At the r2SCAN+rVV10 level, TiWO4 (space group P21/c) shows a volume of 10.8 Å³ per atom.
According to r2SCAN+rVV10, As2SSe2 (space group C2/m) has a volume of 23.7 Å³ per atom.
According to HSE06, Hf2La2O7 pyrochlore has a volume of 14.2 Å³ per atom.
According to r2SCAN+D4, GeS (space group C2/m) has a volume of 23.9 Å³ per atom. In experiments on GeS (Pnma), the volume is 20.48 Å³/atom (diffraction).
According to r2SCAN+U, Cs2HfInO12V3 (space group P213) has a volume of 16.6 Å³ per atom.
At the r2SCAN level, TiTa4Fe6Sb5 (space group P1) shows a volume of 16.5 Å³ per atom.
According to r2SCAN, Al3Te5 (space group P21) has a volume of 34.7 Å³ per atom.
According to r2SCAN, S6SbTa3 (space group P6322) has a volume of 20.2 Å³ per atom.
At the r2SCAN level, CaGeSi4 (space group P-3m1) shows a volume of 21.3 Å³ per atom.
According to r2SCAN+rVV10, C2F6O2 (space group C2) has a volume of 12.0 Å³ per atom.
According to r2SCAN, C4LiO2Ti5 (space group P-3m1) has a volume of 9.8 Å³ per atom.
At the r2SCAN level, Ca2CdTe3 (space group P-3m1) shows a volume of 31.1 Å³ per atom.
According to r2SCAN+rVV10, MgPdO3 (space group R-3) has a volume of 10.4 Å³ per atom.
At the r2SCAN level, Ge9Si (space group I-4) shows a volume of 22.5 Å³ per atom.
At the r2SCAN+rVV10 level, Bi9Te (space group R3m) shows a volume of 34.8 Å³ per atom.
According to r2SCAN, MoNTi2Zr3 (space group Fd-3m) has a volume of 17.0 Å³ per atom.
At the r2SCAN level, BIr2 (space group P63/mmc) shows a volume of 11.8 Å³ per atom.
According to r2SCAN, AgNSr2 (space group Cmcm) has a volume of 24.2 Å³ per atom.
According to r2SCAN, Ga2LiNi (space group Fm-3m) has a volume of 12.4 Å³ per atom.
At the r2SCAN+rVV10 level, chalcopyrite As2GeZn shows a volume of 22.3 Å³ per atom. In experiments on it, the volume is 22.40 Å³/atom (diffraction).
According to PBEsol, InIr2Pt4Sn (space group P4/mmm) has a volume of 15.7 Å³ per atom.
At the r2SCAN level, Cu3S6Sc2Y (space group P2/m) shows a volume of 18.9 Å³ per atom.
According to r2SCAN, Ge6K7NaSn2 (space group Pa-3) has a volume of 35.1 Å³ per atom.
According to r2SCAN, Zn4NiS5 (space group C2) has a volume of 19.2 Å³ per atom.
At the r2SCAN+U level, K2O7V2Zn (space group C2/c) shows a volume of 16.5 Å³ per atom.
According to LDA, Al3LiSr (space group I-4m2) has a volume of 21.4 Å³ per atom.
At the r2SCAN level, GeTc3 (space group P63/mmc) shows a volume of 14.2 Å³ per atom.
According to r2SCAN, LiMgPdSn-type AlCoFeTi has a volume of 11.9 Å³ per atom.
At the r2SCAN level, Ba2FO4RbSi (space group I4/mcm) shows a volume of 17.0 Å³ per atom.
At the HSE06+D3 level, AgAlGe2P4 (space group I-4) shows a volume of 19.9 Å³ per atom.
According to r2SCAN, Ga4LiPt2 (space group R-3m) has a volume of 15.6 Å³ per atom.
At the HSE06 level, Rb3BSe3 (space group P63/m) shows a volume of 38.2 Å³ per atom.